Crystal & Symmetry & Case & experimental value & Method & Remark & Computed lowest direct band-gap energy E_dir [eV] \\
\hline
RbTlO & C2/m & (010) surface, 11.0 Å film & - & HSE06 & - & 1.943 \\
lanthanum yttrium scandium oxide LaY2ScO6 & Cm & (010)-oriented surface, 5.6 Å slab & - & r²SCAN & - & 3.100 \\
Ba2MgSO6 & Fm-3m & - & - & r²SCAN & - & 2.051 \\
Cs2Al2P2S & C2/m & - & - & r²SCAN & - & 2.435 \\
FrKCl2 & R-3m & (11-20) surface, 9.3 Å film & - & r²SCAN & - & 4.739 \\
KAsF6(11-20) surface & R-3m & 15.0 Å slab & - & r²SCAN & - & 6.451 \\
titanium tin platinum sulfide TiSnPtS6 & R3 & two-dimensional (2D) nanosheet, 3 ML & - & HSEsol & doubtful: the cells may differ in a second way, such as a distortion that only some of them made, so their differences needn't come from the stated change & 1.788 \\
ordered W0.5Mo0.5Se0.5Te1.5 & Pmn2_1 & - & - & r2SCAN+rVV10 & - & 0.992 \\
CsGeBiBr6 & P312 & (11-20) surface, 7.3 Å film & - & HSE06 & - & 3.564 \\
ordered Mg0.2Zn0.8O(010) surface & Immm & 4.3 Å slab & Mg0.2Zn0.8O (alloy, Fm-3m): smallest direct gap = 4.73 eV (film, abstract says band gap) & r²SCAN & - & 1.709 \\
Ag2SiTe3 & P21/c & (010) surface, 7.3 Å film & - & HSE06 & - & 1.045 \\
LuYO4 & Cm & (010) surface, 5.4 Å film & - & PBEsol & - & 2.275 \\